Calculated properties

Q: What does LDA give for a two-dimensional (2D) nanosheet of TaS2?
A: The electronic density of states near the Fermi level (within about 0.2 eV) is 0.745 states/eV per atom.

Q: What does PBEsol give for rock-salt ZrN (8 GPa)?
A: The electronic density of states near the Fermi level (within about 0.2 eV) is 0.316 states/eV per atom, the mean Fermi velocity ⟨v_F⟩ is 10.59 10⁵ m/s, the Drude ħω_p (rms average over x, y and z) is 9.148 eV and the directionally averaged resistivity–mean free path product is 6.429 10⁻¹⁶ Ω m².
When ZrN (Fm-3m) is measured, the plasma energy is 8.07 eV (at room temperature, by spectroscopic ellipsometry, on an epitaxial film).

Q: What does r2SCAN give for B1 ZrC?
A: The electronic density of states near the Fermi level (within about 0.2 eV) is 0.131 states/eV per atom, the polycrystalline shear modulus in the Voigt-Reuss-Hill approximation is 171.9 GPa, the VRH-averaged elastic modulus E is 413.2 GPa, the single-crystal elastic constant C11 is 474.9 GPa, the single-crystal elastic constant C12 is 108.7 GPa and the single-crystal elastic constant C44 is 164.9 GPa.
In experiments on it, the shear modulus is 170 GPa (cubic, 293 K, polycrystal average from single-crystal data), the Young's modulus is 400 GPa (ceramic, typical value), the C11 is 470 GPa (rock salt (B1)), the C12 is 98.7 GPa (rock salt, single crystal) and the C44 is 160 GPa (rock salt (B1)).

Q: What does RPBE give for cubic Au2ZrLi (space group Fm-3m) (2 GPa)?
A: The electronic density of states near the Fermi level (within about 0.2 eV) is 0.728 states/eV per atom and the mean Fermi velocity ⟨v_F⟩ is 4.719 10⁵ m/s.

Q: What does WC give for tetragonal NbZrBa2O6 (space group P4/mmm)?
A: The electronic density of states near the Fermi level (within about 0.2 eV) is 0.253 states/eV per atom.

Q: What does r2SCAN give for orthorhombic Sn2NiCu5 (space group Amm2) (-2% (010) biaxial strain)?
A: The electronic density of states near the Fermi level (within about 0.2 eV) is 0.376 states/eV per atom and the average in-plane stress (σ_xx + σ_yy)/2 (tensile > 0) is -2.883 GPa.

Q: What does PBE give for monoclinic Al7Cu (space group C2/m)?
A: The electronic density of states near the Fermi level (within about 0.2 eV) is 0.375 states/eV per atom.

Task: estimate the PBEsol result for trigonal Al3Te2S (space group P-3m1) (remark: doubtful).
Answer: electronic density of states near the Fermi level (within about 0.2 eV) 0.447 states/eV per atom

Q: What does PW91 give for hexagonal Al2PtMn6 (space group P-62m) (10 GPa) (remark: doubtful)?
A: The electronic density of states near the Fermi level (within about 0.2 eV) is 1.111 states/eV per atom.

Task: estimate the r2SCAN+D4 result for tetragonal ZnCu6Mg (space group P4/mmm) (+1.6% biaxial strain in (110), no Poisson relaxation).
Answer: electronic density of states near the Fermi level (within about 0.2 eV) 0.288 states/eV per atom

Q: What does rev-vdW-DF2 give for rhombohedral B2NP (space group R-3m)?
A: The electronic density of states near the Fermi level (within about 0.2 eV) is 0.269 states/eV per atom.

Q: What does LAK give for rhombohedral WNb2Ta2B5 (space group R-3m)?
A: The electronic density of states near the Fermi level (within about 0.2 eV) is 0.226 states/eV per atom.

Q: What does PBEsol give for trigonal EuGeN2 (space group P3m1) (lattice fixed to that of EuSiN2) (remark: doubtful)?
A: The electronic density of states near the Fermi level (within about 0.2 eV) is 0.413 states/eV per atom and the degree of spin polarisation around E_F is 86.61 %.

Task: estimate the r2SCAN result for TaRu (space group R-3m).
Answer: electronic density of states near the Fermi level (within about 0.2 eV) 0.980 states/eV per atom, mean Fermi velocity ⟨v_F⟩ 5.008 10⁵ m/s and total energy with respect to the P4/mmm structure 313.9 meV per atom

Q: What does PBEsol give for rhombohedral Cd2OSe (space group R-3m)?
A: The electronic density of states near the Fermi level (within about 0.2 eV) is 0.169 states/eV per atom and the mean Fermi velocity ⟨v_F⟩ is 3.538 10⁵ m/s.

Task: estimate the PBEsol result for tetragonal ZnSbPO (space group P4/nmm) (3 GPa).
Answer: electronic density of states near the Fermi level (within about 0.2 eV) 0.073 states/eV per atom

Task: estimate the r2SCAN result for rhombohedral ZnMg4Sb (space group R-3m) (remark: doubtful).
Answer: electronic density of states near the Fermi level (within about 0.2 eV) 0.229 states/eV per atom

Task: estimate the optB88-vdW result for Pt3SSe5 (space group P3m1) (-2% biaxial strain in the (0001) plane).
Answer: electronic density of states near the Fermi level (within about 0.2 eV) 0.192 states/eV per atom

Q: What does r2SCAN give for tetragonal InBiO2Te (space group I4mm)?
A: The electronic density of states near the Fermi level (within about 0.2 eV) is 0.177 states/eV per atom.

Task: estimate the PBEsol result for FeB-type TiSi (+3% (010) biaxial strain).
Answer: electronic density of states near the Fermi level (within about 0.2 eV) 0.373 states/eV per atom and average in-plane stress (σ_xx + σ_yy)/2 (tensile > 0) 7.508 GPa

Q: What does PBEsol give for rhombohedral HfTaCN (space group R3m)?
A: The electronic density of states near the Fermi level (within about 0.2 eV) is 0.290 states/eV per atom and the mean Fermi velocity ⟨v_F⟩ is 7.884 10⁵ m/s.

Q: What does PBEsol give for orthorhombic TiTa2ZrSi4 (space group Pmm2) (remark: doubtful: the k-mesh, or the interpolation on it, may be too coarse)?
A: The electronic density of states near the Fermi level (within about 0.2 eV) is 0.478 states/eV per atom.

Task: estimate the PBE result for hexagonal MoN (space group P6_3/mmc) ([11-20]–[1-100] shear strain: +1.5%).
Answer: electronic density of states near the Fermi level (within about 0.2 eV) 0.395 states/eV per atom, strain-induced change in total energy 1.503 meV per atom and shear stress component 3.067 GPa

Q: What does rev-vdW-DF2 give for monoclinic SnHfS3Se (space group Cm) (+2% biaxial strain in (001), no Poisson relaxation) (remark: doubtful)?
A: The electronic density of states near the Fermi level (within about 0.2 eV) is 0.152 states/eV per atom.

Q: What does PBEsol give for tetragonal Sn2CSi (space group P-4m2)?
A: The electronic density of states near the Fermi level (within about 0.2 eV) is 0.117 states/eV per atom.

Q: What does PBEsol give for IrCo2Ni (space group P-6m2)?
A: The electronic density of states near the Fermi level (within about 0.2 eV) is 1.296 states/eV per atom, the mean Fermi velocity ⟨v_F⟩ is 2.634 10⁵ m/s, the degree of spin polarisation around E_F is -25.87 %, the largest on-site spin moment is 1.700 Bohr magnetons, the Drude ħω_p (rms average over x, y and z) is 5.564 eV and the Drude plasma frequency for light polarized in the basal plane is 6.006 eV.

Task: estimate the LDA result for V2CN (space group P4/mmm) (-2.4% biaxial strain in the (110) plane, other dimensions held).
Answer: electronic density of states near the Fermi level (within about 0.2 eV) 0.571 states/eV per atom, mean Fermi velocity ⟨v_F⟩ 5.099 10⁵ m/s, strain-induced change in total energy 28.73 meV per atom and average in-plane stress (σ_xx + σ_yy)/2 (tensile > 0) -24.94 GPa

Task: estimate the LDA result for CeLaCo2Si2 (space group P4mm) (+1% biaxial strain in the (001) plane) (remark: doubtful).
Answer: electronic density of states near the Fermi level (within about 0.2 eV) 1.529 states/eV per atom and degree of spin polarisation around E_F -30.82 %

Task: estimate the PBE result for Ta5Nb (space group P2/m) (+1.5% biaxial strain in the (001) plane).
Answer: electronic density of states near the Fermi level (within about 0.2 eV) 1.350 states/eV per atom

Q: What does rev-vdW-DF2 give for tetragonal NaInO (space group P4/mmm) (+1% (001) biaxial strain)?
A: The electronic density of states near the Fermi level (within about 0.2 eV) is 0.228 states/eV per atom, the mean Fermi velocity ⟨v_F⟩ is 5.461 10⁵ m/s, the strain-induced change in total energy is 0.887 meV per atom and the average in-plane stress (σ_xx + σ_yy)/2 (tensile > 0) is 0.842 GPa.

Task: estimate the r2SCAN result for Ti4AlSi3 (space group I4/mmm).
Answer: electronic density of states near the Fermi level (within about 0.2 eV) 0.512 states/eV per atom

Task: estimate the PBE result for In2GaAlSe6 (space group R3) (+1.5% uniaxial strain along [0001]) (remark: doubtful).
Answer: electronic density of states near the Fermi level (within about 0.2 eV) 0.014 states/eV per atom